DFT results

When cubic NiZnAs (F-43m) is calculated with revTPSS, the magnetization M is 0.00 Bohr magnetons per atom.

When BaZn3O4 (P21/m) is calculated with r2SCAN+rVV10, the cell volume per atom is 15.3 A^3/atom.

We ran r2SCAN+rVV10 on tetragonal CaAl2Se4 (I-4) and found that its cell volume per atom is 25.8 A^3/atom.

When orthorhombic HfZnSi (210) (Pnma) is calculated with r²SCAN, the electron work function is 4.28 eV.

We ran PBEsol on trigonal Rh2In2Sn (P3m1) and found that its theoretical density is 9.75 g/cm3, its energy relative to competing phases is 28 meV/atom and its total DOS at the Fermi energy is 0.45 per eV per atom.

When rock-salt ZrC (Fm-3m) is calculated with r²SCAN, the cell volume per atom is 13.1 A^3/atom. Experiment gives ZrC (Fm-3m) a volume of 12.98 Å³/atom (298 K, diffraction).

We ran r²SCAN on cubic Pb2Ho2O7 (Fd-3m) and found that its hydrogenic donor binding energy is 12.2 meV, its donor Bohr radius is 28.2 angstrom and its static relative permittivity εr screening a point charge is 20.9.

When tetragonal BaO2 is calculated with r2SCAN+rVV10, the theoretical density is 5.74 g/cm3, the energy relative to competing phases is -218 meV/atom and the cohesion energy is 4.81 eV per atom. Measurements on it find a density of 5.43 g/cm³ (tetragonal).

When monoclinic Mg9Zn2GaSe12 (Cm) is calculated with r²SCAN, the splitting between the top two valence bands at the VBM is 1.52 eV, the closest approach in energy of the top valence band to the next lower band around the VBM is 1.41 eV and the absolute VBM offset between spin channels is 0.00 eV.

When rhombohedral NaNi2O4 (R-3m) is calculated with r2SCAN+U, the calculated direct band gap is 0.41 eV.

When monoclinic Li3Ca2PN4 (C2/m) is calculated with r2SCAN+U ΔSCF, scaled to measurement, the estimated E_abs (Ce³⁺, lowest 4f→5d) is 1.46 eV.

We ran r²SCAN on tetragonal TiPt2Al7 (I4/mmm) and found that its magnetization M is 0.00 Bohr magnetons per atom.

We ran r²SCAN on RhAgCdSi (F-43m) and found that its calculated electronic band gap is 0.00 eV.

When triclinic AgMo2O7 (P-1) is calculated with r2SCAN+U, the bulk modulus is 44 GPa.

When tetragonal CsNiO2 (I-42d) is calculated with r2SCAN+U, the highest magnetic moment on any atom is 1.79 μ_B, the net magnetization is 0.00 T and the FM stabilisation energy against the most favourable competing order is -279 meV per magnetic atom.

When cubic Sc2SbSe (Fd-3m) is calculated with r²SCAN, the shear modulus μ is 48 GPa and the elastic modulus is 120 GPa.

When 8H-ZnS is calculated with r²SCAN, the theoretical density is 4.13 g/cm3, the energy relative to competing phases is -599 meV/atom and the cohesion energy is 3.19 eV per atom. As measured, ZnS (phase not stated) has a cohesive energy of 3.16 eV per atom. As measured, ZnS (wurtzite, P63mc) has a density of 4.09 g/cm³ (natural mineral).

We ran r²SCAN on Pd4Pt4Sn (I4/mmm) and found that its ΔHf is -0.24 eV per atom.

When orthorhombic Mg2ZnN2 (121) (Ibam) is calculated with r²SCAN, the surface energy σ is 1.20 J/m^2.

When tetragonal CdP2 (001) is calculated with band alignment in G0W0 (on r2SCAN's bands), the quasiparticle ionisation energy (IE) from G_0W_0 is 5.44 eV and the depth of the G0W0 conduction band minimum below the vacuum level at the most stable surface is 3.24 eV.

We ran HSEsol on rhombohedral NaBiF6 (R-3) and found that its magnetization M is 0.00 Bohr magnetons per atom.

We ran r2SCAN+rVV10 on CaSiTeO6 (P312) and found that its bulk modulus is 134 GPa.

We ran r2SCANh on KBa7Bi3Se3 (R3) and found that its magnetization M is 0.00 Bohr magnetons per atom.

We ran r²SCAN on tetragonal FeRh2Zn (110) (P4/mmm) and found that its surface energy σ is 2.12 J/m^2.